Computed values

compound, symmetry, case, method, remark, result, lab value
PdInSi, "I4mm, no. 107", using the AuInSi cell parameters, DFT-PBEsol, -, density of states N(E) averaged over approximately EF ± 0.2 eV 0.467 states/eV per atom; avg. Fermi velocity vF 8.500 10⁵ m/s, -
hexagonal La₂O₃, "P-3m1, no. 164", (0001) plane strained biaxially by -0.8%, DFT-PBEsol, without LO-TO splitting, highest optical phonon frequency at Γ 440 cm^-1, "unstrained La2O3 (P-3m1): highest zone-centre phonon = 408 cm⁻¹ (single crystal, Raman spectroscopy)"
SnBi₂Se₂Te₂, -, nanosheet, DFT (LDA), doubtful, CBM depth below vacuum 4.85 eV, -
cubic Hf₃N₄, -, (111) plane strained biaxially by -2%, DFT-PBE, -, hole effective mass (harmonic mean over directions) 0.549 m₀; half-trace of the in-plane stress tensor (compression negative) -9.868 GPa, -